GGA-PBEsol gives (Zn, Ti)-codoped w-GaN with Zn on 8.33% and Ti on 8.33% of cation sites ((0001) film, +2% epitaxial strain, one Ga40Zn4Ti4N48 SQS supercell) (remark: not checked against measurements) a lattice parameter a of 3.263 Å and a lattice constant c of 5.120 Å.

r2SCAN+rVV10 predicts that wurtzite Al0.75Sc0.25N containing 16.7 at.% lanthanum relative to total cations ((0001) film, -3% epitaxial strain, one Al28Sc12La8N48 SQS supercell) (remark: not checked against measurements) has a lattice parameter a of 3.263 Å and a lattice constant c of 5.363 Å.

r2SCAN meta-GGA predicts that (Zn, Zr)-codoped w-AlN with Zn on 16.7% and Zr on 16.7% of cation sites ((0001) film, -3% epitaxial strain, one Al32Zn8Zr8N48 SQS supercell) (remark: not checked against measurements) has a lattice parameter a of 3.128 Å and a lattice constant c of 5.200 Å.

GGA-PBEsol gives Y–Ga co-doped polar o-phase ZrO2 (Pca2_1) with Y on 3.12% and Ga on 3.12% of cation sites, compensated by vacancies on 1.56% of O sites (fully relaxed, single Zr30YGaO63 SQS) (remark: not checked against measurements) a lattice parameter a of 5.249 Å, a b-axis lattice parameter of 5.057 Å and a lattice constant c of 5.083 Å.

r2SCAN meta-GGA gives wurtzite Ga0.75Sc0.25N containing 4.17 at.% gadolinium relative to total cations (fully relaxed, single Ga34Sc12Gd2N48 SQS) (remark: not checked against measurements) a lattice parameter a of 3.303 Å and a lattice constant c of 5.223 Å.

r2SCAN meta-GGA predicts that Chevrel-phase Mo3S4 has a unit-cell parameter a referred to hexagonal axes of 9.255 Å and a lattice parameter c (hexagonal setting) of 10.943 Å.

r2SCAN+rVV10 gives zinc blende GaN with Ca on 12.5% of the cation sites and Zr on 12.5% of the cation sites (stress-free, one quasi-random Ga36Ca6Zr6N48 cell) (remark: not checked against measurements) a lattice parameter a of 4.642 Å.

r2SCAN meta-GGA predicts that layered hexagonal (held flat) AlN with Sc on 37.5% of the cation sites (stress-free, one quasi-random Al30Sc18N48 cell) has a lattice parameter a of 3.453 Å and a lattice constant c of 4.299 Å.

r2SCAN meta-GGA gives layered hexagonal (held flat) GaN with As on 8.33% of the anion sites (unstrained Ga48N44As4 supercell) (remark: not checked against measurements) a lattice parameter a of 3.343 Å and a lattice constant c of 5.075 Å.

r2SCAN+rVV10 predicts that Al0.67Sc0.33N with 16.7% cation-site La doping in the layered-hexagonal (h-BN-type) phase, layers held planar (lattice-matched in plane to wurtzite (0001), biaxially strained by 0%, one SQS supercell (Al24Sc16La8N48)) (remark: not checked against measurements) has a lattice parameter a of 3.417 Å and a lattice constant c of 4.854 Å.

r2SCAN+rVV10 predicts that rutile-type TiO2 ((100) film coherently strained to WO2, space group C2, axes of the ideal rutile cell) (remark: not checked against measurements; one mode may be slightly unstable) has a lattice parameter a of 4.538 Å, a unit cell parameter b of 4.887 Å, a lattice parameter c of 2.772 Å, a V/f.u. of 30.74 Å³ and a maximum deviation from 90° of the angles between lattice vectors of 0.1 deg.

DFT-LDA gives polar orthorhombic (Pca21) HfO2 with Ti on 6.25% of the cation sites ((001) film, -1% epitaxial strain, one Hf30Ti2O64 SQS supercell) (remark: not checked against measurements) a lattice parameter a of 5.118 Å, a b-axis lattice parameter of 4.908 Å and a lattice constant c of 5.016 Å.

r2SCAN+rVV10 predicts that layered hexagonal (held flat) Al0.67Sc0.33N with In on 12.5% of the cation sites (stress-free, one quasi-random Al26Sc16In6N48 cell) (remark: not checked against measurements) has a lattice parameter a of 3.482 Å and a lattice constant c of 4.381 Å.

DFT-LDA gives polar orthorhombic (Pca21) HfO2 with La on 6.25% of the cation sites and Nb on 6.25% of the cation sites ((001) film at +2% biaxial strain, one quasi-random Hf28La2Nb2O64 cell) (remark: not checked against measurements) a lattice parameter a of 5.307 Å, a b-axis lattice parameter of 5.118 Å and a lattice constant c of 4.968 Å.

When YCuPb (P63mc) is measured, a = 4.559, c = 7.333 Å (X-ray powder diffraction). r2SCAN meta-GGA predicts that YCuPb (P63mc) has a lattice parameter a of 4.578 Å and a lattice parameter c of 7.404 Å.

DFT-LDA predicts that the Ruddlesden-Popper phase Sr2ZrO4 (Pbca phase, (001) film at a biaxial misfit strain of -2%, ideal RP parent-cell axes with a ≤ b) (remark: not checked against measurements) has a lattice parameter a of 4.024 Å, a unit cell parameter b of 4.024 Å, a lattice parameter c of 12.689 Å, a V/f.u. of 102.72 Å³ and an average M–X–M angle between connected octahedra of 155.0 deg.

r2SCAN meta-GGA gives polar orthorhombic HfO2 (space group 29) with cation-site Sr at 3.12% and compensating O vacancies on 1.56% of the O sublattice ((001) film, -2% epitaxial strain, one Hf31SrO63 SQS supercell) (remark: not checked against measurements) a lattice parameter a of 5.154 Å, a b-axis lattice parameter of 4.935 Å and a lattice constant c of 5.149 Å.

r2SCAN meta-GGA predicts that rock-salt AlN doped with 41.7 at.% Sc (cation basis) (fully relaxed, single Al28Sc20N48 SQS) has a lattice parameter a of 4.259 Å.

DFT-LDA gives polar orthorhombic (Pca21) Hf0.5Zr0.5O2 with Ba on 3.12% of the cation sites and compensating vacancies on 1.56% of the O sites ((111) film at -1% biaxial strain, one quasi-random Zr16Hf15BaO63 cell) (remark: not checked against measurements) a lattice parameter a of 5.194 Å, a b-axis lattice parameter of 4.983 Å and a lattice constant c of 5.018 Å.

Measurements on Mo (Im-3m) find a = 3.147 Å (bcc, high-purity compact metal). RPBE predicts that Mo (Im-3m) has a lattice parameter a of 3.176 Å.

r2SCAN meta-GGA gives Nb5Pt3O (P63/mcm) a lattice parameter a of 8.000 Å and a lattice parameter c of 5.033 Å.

DFT-LDA gives perovskite CaTiO3:Sc,Ta (1 Sc_Ti + 1 Ta_Ti per 8 f.u.) (most favorable arrangement found, cell and ions relaxed, space group P1, referred to pseudo-cubic axes a ≤ b ≤ c) (remark: not checked against measurements) a lattice parameter a of 3.786 Å, a unit cell parameter b of 3.803 Å, a lattice parameter c of 3.805 Å, a V/f.u. of 54.78 Å³, an average M–X–M angle between connected octahedra of 151.4 deg and a maximum deviation from 90° of the angles between lattice vectors of 1.5 deg.

GGA-PBEsol gives (Mg, O)-codoped zb-AlN (Mg on 2.08% of cation sites, O on 2.08% of anion sites) (fully relaxed, single Al47MgN47O SQS) (remark: not checked against measurements) a lattice parameter a of 4.381 Å.

r2SCAN+rVV10 gives rutile TiO2 ((001) film strained 50% of the way to the lattice of RhO2, space group P42/mnm, the ideal rutile cell's axes a ≤ b) (remark: not checked against measurements) a lattice parameter a of 4.528 Å, a unit cell parameter b of 4.528 Å, a lattice parameter c of 2.975 Å and a V/f.u. of 30.50 Å³.

DFT-LDA gives the 4-formula-unit SrTiO3 perovskite supercell with 1 Ba substituted for Sr ((110) film clamped to the lattice of SrRuO3, space group Pmm2, pseudocubic axes a ≤ b) (remark: not checked against measurements; functionals give different space groups; for one orientation of the dopants) a lattice parameter a of 3.878 Å, a unit cell parameter b of 3.878 Å, a lattice parameter c of 3.864 Å, a V/f.u. of 58.10 Å³, an average M–X–M angle between connected octahedra of 176.1 deg and a maximum deviation from 90° of the angles between lattice vectors of 0.4 deg.

Experiment gives Mo2N (I41/amd) a = 4.21, c = 8.06 Å (tetragonal). GGA-PBEsol gives tetragonal Mo2N (remark: the lattice has imaginary phonons at 295 K in one or more functionals) a lattice parameter a of 4.2139 Å and a lattice parameter c of 7.953 Å.

DFT-LDA predicts that polar orthorhombic (Pca21) Hf0.5Zr0.5O2 with Ti on 6.25% of the cation sites ((001) film, -3% epitaxial strain, one Hf15Zr15Ti2O64 SQS supercell) (remark: not checked against measurements) has a lattice parameter a of 5.030 Å, a b-axis lattice parameter of 4.827 Å and a lattice constant c of 5.109 Å.

DFT-LDA gives perovskite CaHfO3 ((001) film at +3% biaxial strain, space group P21/m, pseudocubic axes a ≤ b) (remark: not checked against measurements) a lattice parameter a of 4.056 Å, a unit cell parameter b of 4.056 Å, a lattice parameter c of 3.875 Å, a V/f.u. of 63.69 Å³, an average M–X–M angle between connected octahedra of 146.1 deg and a maximum deviation from 90° of the angles between lattice vectors of 2.1 deg.

DFT-LDA predicts that (Ga, F) co-substituted perovskite SrHfO3 (1 Ga on Hf sites and 1 F on O sites per 8 formula units) (most favorable arrangement found, cell and ions relaxed, space group P1, referred to pseudo-cubic axes a ≤ b ≤ c) (remark: not checked against measurements) has a lattice parameter a of 4.012 Å, a unit cell parameter b of 4.013 Å, a lattice parameter c of 4.032 Å, a V/f.u. of 64.92 Å³, an average M–X–M angle between connected octahedra of 156.5 deg and a maximum deviation from 90° of the angles between lattice vectors of 0.3 deg.

Experiment gives SrHg (Pm-3m) a = 3.93 Å (CsCl type). GGA-PBEsol predicts that intermetallic SrHg (Pm-3m) has a lattice parameter a of 3.920 Å.

r2SCAN meta-GGA gives layered h-AlN (constrained flat) with 12.5 cat.% Zn and charge-compensating nitrogen vacancies (4.17% of N sites) (fully relaxed, single Al42Zn6N46 SQS) (remark: not checked against measurements) a lattice parameter a of 3.321 Å and a lattice constant c of 4.173 Å.

DFT-LDA predicts that wurtzite Ga0.75Sc0.25N with compensating vacancies on 4.17% of the cation sites and compensating vacancies on 4.17% of the N sites (stress-free, one quasi-random Ga34Sc12N46 cell) has a lattice parameter a of 3.213 Å and a lattice constant c of 5.170 Å.